## CrO3 (space group Ama2), -0.8% biaxial strain in the (010) plane
LDA results
volume per atom: 13 Å^3/atom
measured: unstrained CrO3 (Ama2): volume 14.71 Å³/atom (diffraction)

## ordered Ba0.5Sr0.5TiS3 (space group #123)
PBE results
volume per atom: 22 Å^3/atom

## SiGe2N4 (space group #11), +1% biaxial strain in the (001) plane
LDA results
volume per atom: 11 Å^3/atom

## Ba2YNbO6 (space group Fm-3m)
LAK results
volume per atom: 16 Å^3/atom
measured: volume 14.99 Å³/atom (diffraction)

## ordered RbIn0.5Ga0.5Se2 (space group #121)
MACE-MPA-0 (machine-learned potential) results
volume per atom: 32 Å^3/atom

## GeBi2S2Te2 (space group #119)
MACE-MPA-0 (machine-learned potential) results
volume per atom: 30 Å^3/atom

## ordered In0.75Al0.25N (space group #160)
GFN1-xTB (tight binding) results
volume per atom: 16 Å^3/atom

## PbSi4C5 (space group #119)
r2SCAN results
volume per atom: 12 Å^3/atom

## LiGaAsCl (space group I212121)
PBE results
volume per atom: 24 Å^3/atom

## ordered LiTa0.5Nb0.5O3 (space group #146), -4.5% uniaxial strain along [11-20]
PBEsol results
volume per atom: 10 Å^3/atom

## YTaO4 (space group #115), at 2 GPa
MACE-MPA-0 (machine-learned potential) results
volume per atom: 12 Å^3/atom
measured: YTaO4 (P2/c) at ambient pressure: volume 12.25 Å³/atom (diffraction)

## ordered InSb0.25As0.5P0.25 (space group #111)
GFN1-xTB (tight binding) results
volume per atom: 29 Å^3/atom

## Na3YCl6 (space group #148)
PBEsol results
volume per atom: 26 Å^3/atom
measured: Na3YCl6 (P21/c): volume 25.23 Å³/atom (293 K, diffraction)

## Sr2SnTiO6 (space group #87)
PET-MAD-S 1.6+D3(BJ) (machine-learned potential) results
volume per atom: 12 Å^3/atom

## Sc4AlN5 (space group C2/m), -1.5% biaxial strain in the (010) plane
PBE results
volume per atom: 11 Å^3/atom

## YIn3N4 (space group #65), -0.75% biaxial strain in the (100) plane
PBE results
volume per atom: 13 Å^3/atom